PBE+D3(BJ) run on Tl₄Ga₄SSe₇ (P3m1, trigonal) finished: volume = 27.0 Å³ per atom
DFT (PBEsol) run on hcp gold, initially HCP finished: volume = 17.0 Å³ per atom [experimental value: volume 17.77 Å³/atom (diffraction)]